Computed values

Crystal & Space group & Case & observed & Functional & Remark & Result \\
\hline
Ga2Al3Sb2As3 & Cm & - & - & MACE-MPA-0+D3(BJ) (machine-learned potential) & - & energy of formation -0.2 eV per atom \\
AuAg$_{3}$Sn$_{4}$ & C2/m & - & - & GGA-PBEsol & - & energy of formation 0.0 eV per atom \\
Tm2Ni3Al9 & Cmcm & - & - & GGA-PBE & - & lattice constant a 12.79 Å; lattice constant b 7.478 Å; lattice constant c 9.220 Å \\
Ge3Si3N8 & R3 & +0.5% biaxial strain in the (0001) plane & - & GGA-PBE & - & mean electron mass 0.33 electron masses \\
ordered AlAs$_{0.5}$Sb$_{0.5}$ & R3m & +2% uniaxial strain along [11-20], other dimensions held & - & r2SCAN meta-GGA & - & mean distance to the nearest neighbour 2.527 Å; shortest distance from Al to its first shell of neighbours 2.473 Å; longest distance from Al to its first shell of neighbours 2.677 Å \\
BaCaF$_{2}$Cl$_{2}$ & P4mm & -0.8% uniaxial strain along [001] & - & PBE+D3 & - & computed smallest direct gap 5.399 eV \\
CSi2 & P3m1 & - & - & DFT-LDA & - & density of states within about 0.4 eV of the Fermi level 0.143 states/eV per atom \\
Ta$_{4}$Nb$_{3}$C$_{7}$ & R3m & -1% biaxial strain in the (0001) plane & - & PET-OMat-S (machine-learned potential) & - & energy relative to the unstrained cell 3.604 meV/atom; mean in-plane stress, positive in tension -5.174 GPa \\
ordered Sn$_{0.25}$Si$_{0.75}$O$_{2}$ & C2 & - & - & GGA-PBE & - & mean electron mass 0.71 electron masses \\
Ag$_{3}$Cu$_{3}$Sn$_{2}$ & P-6m2 & - & - & r2SCAN meta-GGA & - & lattice constant a 5.842 Å; lattice constant c 4.490 Å; density 9.405 g/cm³; mean distance to the nearest neighbour 2.791 Å; shortest distance from Sn to its first shell of neighbours 2.837 Å; longest distance from Sn to its first shell of neighbours 2.922 Å \\
Ga$_{3}$AlPAs$_{3}$ & Cm & - & - & GGA-PBE & - & computed band gap 0.8 eV \\
AlCu2InO4 & P-3m1 & on the lattice of ScCu2InO4 & - & MACE-MPA-0 (machine-learned potential) & - & bulk modulus 85 GPa \\
ZnSc$_{2}$O$_{4}$ spinel & - & - & - & MACE-MPA-0 (machine-learned potential) & - & bulk modulus 158 GPa \\
TiSi2O6 & C222 & - & - & SevenNet-0 (machine-learned potential) & - & volume 16 Å³ per atom \\
wurtzite InP & P63mc & -0.8% uniaxial strain along [1-100] & unstrained InP (F-43m): volume 25.41 Å³/atom (diffraction) & SevenNet-l3i5 (machine-learned potential) & - & volume 26 Å³ per atom \\
VMoSSe3 & P3m1 & on the lattice of TaMoSSe3 & - & DFT-LDA & - & computed band gap 0.0 eV \\
ordered AlAs$_{0.875}$Sb$_{0.125}$ & Pm & - & - & HSE06@PBE & - & computed band gap 1.9 eV \\
AuPd$_{3}$Sn$_{4}$ & C2/m & - & - & MACE-MPA-0 (machine-learned potential) & without LO-TO splitting & top optical phonon 184 cm⁻¹ \\
ordered Hf$_{0.75}$Zr$_{0.25}$O$_{2}$ & I-42m & +3% uniaxial strain along [001] & - & GGA-PBEsol & - & lattice constant a 5.035 Å; lattice constant c 10.60 Å; density 9.325 g/cm³; mean distance to the nearest neighbour 2.058 Å; shortest distance from O to its first shell of neighbours 2.051 Å; longest distance from O to its first shell of neighbours 2.652 Å \\
CdMnTe$_{2}$ & P-3m1 & - & - & GGA-PBE & - & volume 27 Å³ per atom \\
Fe$_{2}$PtPd & P4/mmm & - & - & GGA-PBEsol & - & density of states within about 0.2 eV of the Fermi level 0.662 states/eV per atom; mean Fermi velocity 4.677 10⁵ m/s; spin polarisation near the Fermi level -50.93 %; largest spin moment on one atom 2.913 μB \\
Ta3VO10 & Pm & - & - & GGA-PBEsol & - & lattice constant a 6.146 Å; lattice constant b 3.724 Å; lattice constant c 7.187 Å; density 7.617 g/cm³; mean distance to the nearest neighbour 1.893 Å; β of the conventional cell 92.53 ° \\
YCoGa$_{5}$ & P4/mmm & at 6 GPa & - & GGA-PBEsol & - & volume 16 Å³ per atom \\
Li$_{5}$TaO$_{5}$ & C2/m & +1.5% uniaxial strain along [100] & - & PET-MAD-S 1.6 (machine-learned potential) & - & volume 10 Å³ per atom \\
Li2FeTe2 & P-4m2 & - & - & GGA-PBEsol & not the ground state & net moment 0.8 μB per atom \\
Cu$_{2}$PBr & P-6m2 & at 6 GPa & - & DFT-LDA & - & density of states within about 0.4 eV of the Fermi level 0.322 states/eV per atom \\
Y$_{9}$Fe$_{10}$Si$_{10}$ & Immm & - & - & GGA-PBE & - & net moment 0.0 μB per atom \\
Al$_{3}$P$_{2}$As & Cm & - & - & GFN1-xTB (tight binding) & - & shear modulus (Hill average) 35.31 GPa; Young's modulus (Hill average) 90.58 GPa; highest zone-centre vibration of the computed cell 401.0 cm⁻¹; energy relative to the Imm2 order 2.819 meV/atom \\
TiVCo$_{2}$ & Pmm2 & +2.4% biaxial strain in the (001) plane & - & GGA-PBE & - & density of states within about 0.2 eV of the Fermi level 1.467 states/eV per atom; mean Fermi velocity 2.238 10⁵ m/s; energy relative to the unstrained cell 11.20 meV/atom; mean in-plane stress, positive in tension 5.389 GPa \\
germanium(IV) sulfide & - & two-dimensional crystal & - & SevenNet-l3i5 (machine-learned potential) & without LO-TO splitting & top optical phonon 411 cm⁻¹ \\
PdCuAuSn & Pmm2 & -3.6% biaxial strain in the (100) plane, other dimensions held & - & r2SCAN+rVV10 & - & density of states within about 0.2 eV of the Fermi level 0.310 states/eV per atom \\
Zr$_{2}$Ta$_{3}$N$_{5}$ & R-3m & at 20 GPa & - & GGA-PBEsol & - & density of states within about 0.2 eV of the Fermi level 0.366 states/eV per atom \\